Computed values

Within GFN1-xTB (tight binding), W3MoSe8 [Imm2] (-0.75% biaxial strain in the (010) plane) is found to have a calculated VBM–CBM gap of 1.25 eV.
Within vdW-DF, tungsten disulphide [Pa-3] (at 3 GPa) is found to have a calculated VBM–CBM gap of 0.00 eV. In the lab, WS2 (phase not stated) at ambient pressure shows a band gap of 1.4 eV (bulk).
Within DFT-PBE, olivine-type Mg₂S₄Sn (uniaxial strain ε = +1.2% along [010]) is found to have a calculated VBM–CBM gap of 2.09 eV. When unstrained Mg2S4Sn (orthorhombic, Pnma) is measured, the band gap is 2.05 eV (approximate).
Within HSE06@PBE, the barium lead zirconium oxide BaPbZr₂O₆ [Pmm2] is found to have a calculated VBM–CBM gap of 4.94 eV.
CuRuSeTe [R3m] was studied in DFT-PBEsol, where its calculated VBM–CBM gap equals 0.00 eV.
Within revTPSS, Ge2SiN4 [I-42d] (-3% uniaxial strain along [100]) is found to have a calculated VBM–CBM gap of 2.51 eV.
Within HSE06@PBE, the magnesium cadmium tin oxide MgCdSn₂O₆ [R3] (at 2.5 GPa) is found to have a calculated VBM–CBM gap of 3.42 eV.
boron nitride [P-6m2] (+3% uniaxial deformation along [11-20], cell otherwise fixed) was studied in GLLB-SC, where its calculated VBM–CBM gap equals 7.08 eV. In the lab, unstrained BN (P-6m2) shows an optical gap of 6.04 eV (deep-UV cryogenic micro-photoluminescence of the exciton).